First-principles data

## Pb$_{2}$SeTe (Imma)
DFT-LDA results
calculated band-gap energy: 0.00 eV
measured: PbSe0.5Te0.5 (alloy, Fm-3m): band gap = 0.3 eV (300 K, optical gap)

## WSTe (Cm)
DFT-LDA results
remark: doubtful
electron band mass: 0.55 m0

## PtTe2 (P-3m1)
DFT-LDA results
average volume per atom: 24.2 A^3/atom
measured: volume = 24.43 Å³/atom (diffraction)

## CaHfAg7Hg3 (Pm)
GGA-PBE results
remark: doubtful: it includes the strain energy of another functional's geometry
formation energy from the elements: -0.03 eV/atom

## Ge$_{2}$SiC (P$\bar{4}$m2), -1% biaxial strain in the (100) plane
GFN1-xTB (tight binding) results
electronic DOS in a window of about ±0.2 eV centered on the Fermi energy: 0.093 states/eV per atom
strain-induced change in total energy: 1.956 meV per atom
mean biaxial stress (tension positive): -1.742 GPa

## Mg$_{2}$Co$_{3}$Ga$_{9}$ (Cmcm)
GGA-PBE results
formation energy from the elements: -0.18 eV/atom

## defect chalcopyrite CdGa$_{2}$Se$_{4}$
mBJ results
calculated band-gap energy: 2.55 eV
measured: band gap = 2.43 eV (defect chalcopyrite, 298 K)

## ScBi$_{2}$FeO$_{6}$ (R3), +1% biaxial strain in the (0001) plane
GGA-PBE results
average volume per atom: 13.8 A^3/atom

## CrSnF6 (R-3), on the lattice of CuSnF6
GGA-PBE results
average nearest-neighbor distance: 1.969 Å
average distance from the Cr site to its 6 nearest neighbors: 1.946 Å

## SnP$_{3}$ (R$\bar{3}$m), +4.5% uniaxial strain along [0001], other dimensions held
PET-OMat-S (machine-learned potential) results
lowest optical-branch frequency at the BZ center (negative for an imaginary mode): 71.29 cm-1

## omega-phase Ti
GGA-PBEsol results
remark: doubtful: the average over energy may be far from the value at the Fermi level itself, and can even change the other way
electronic DOS in a window of about ±0.2 eV centered on the Fermi energy: 0.972 states/eV per atom

## 4H-SiC, +2.4% biaxial strain in the (0001) plane
rSCAN results
calculated band-gap energy: 2.42 eV
measured: unstrained SiC (4H, P63mc): band gap = 3.23 eV (300 K)